{"formula": "triclinic CaZnMn3Si5O15", "sg": "P-1", "xc": "r2SCAN+U", "max. atomic-sphere spin moment ms [μ_B]": 4.25}
{"formula": "monoclinic Sc2Mn2Ge2C", "sg": "C2/m", "xc": "r2SCAN meta-GGA", "max. atomic-sphere spin moment ms [μ_B]": 2.41}
{"formula": "W2MnB2", "sg": "P4/mbm", "xc": "r2SCAN meta-GGA", "max. atomic-sphere spin moment ms [μ_B]": 2.43, "average spin splitting in the highest 1 eV of occupied states [eV]": 0.052, "splitting between spin-up and spin-down bands averaged over the bottom 1 eV of empty states [eV]": 0.061, "maximum current spin polarization [%]": 0.0, "energy of the lowest competing magnetic order relative to the lowest altermagnetic order [meV per magnetic atom]": 5.0}
{"formula": "monoclinic Rb2La2US6", "sg": "C2/m", "xc": "r2SCAN+rVV10", "max. atomic-sphere spin moment ms [μ_B]": 1.91}
{"formula": "C15 LaRu2", "sg": "Fd-3m", "xc": "r2SCAN meta-GGA", "max. atomic-sphere spin moment ms [μ_B]": 0.58}
{"formula": "rhombohedral Rb2NaYbF6", "sg": "R-3", "xc": "r2SCAN meta-GGA", "max. atomic-sphere spin moment ms [μ_B]": 0.96}
{"formula": "orthorhombic V2MnAl", "sg": "Immm", "xc": "r2SCAN meta-GGA", "max. atomic-sphere spin moment ms [μ_B]": 2.76}
{"formula": "tetragonal GdBi3O4Br4", "sg": "P4mm", "xc": "r2SCAN+rVV10", "max. atomic-sphere spin moment ms [μ_B]": 6.86}
{"formula": "NiV2Te4", "sg": "C2/m", "xc": "r2SCAN meta-GGA", "max. atomic-sphere spin moment ms [μ_B]": 2.07}
{"formula": "C14H14CoN2O8", "sg": "P-1", "xc": "r2SCAN+rVV10", "max. atomic-sphere spin moment ms [μ_B]": 2.56}
{"formula": "Ca2AlRuO6", "sg": "C2/m", "xc": "r2SCAN meta-GGA", "max. atomic-sphere spin moment ms [μ_B]": 1.51}
{"formula": "tetragonal BaMnAsF", "sg": "P4/nmm", "xc": "r2SCAN meta-GGA", "max. atomic-sphere spin moment ms [μ_B]": 4.02, "experimental value": "ordered moment = 3.65 μB (tetragonal ZrCuSiAs-type, for Mn, 4 K, neutron powder diffraction)"}
{"formula": "tetragonal Rb2CaEuBi2", "sg": "P-4m2", "xc": "r2SCAN+rVV10", "max. atomic-sphere spin moment ms [μ_B]": 6.94}
{"formula": "hexagonal Ba3InRu2O9", "sg": "P63/mmc", "xc": "r2SCAN meta-GGA", "max. atomic-sphere spin moment ms [μ_B]": 1.37, "energy of the lowest competing magnetic order relative to the lowest altermagnetic order [meV per magnetic atom]": -135}
{"formula": "rhombohedral ScTiV2O6", "sg": "R3", "xc": "r2SCAN+U", "max. atomic-sphere spin moment ms [μ_B]": 1.98}
{"formula": "monoclinic HfTi2Au6", "sg": "C2/m", "xc": "r2SCAN meta-GGA", "max. atomic-sphere spin moment ms [μ_B]": 0.68}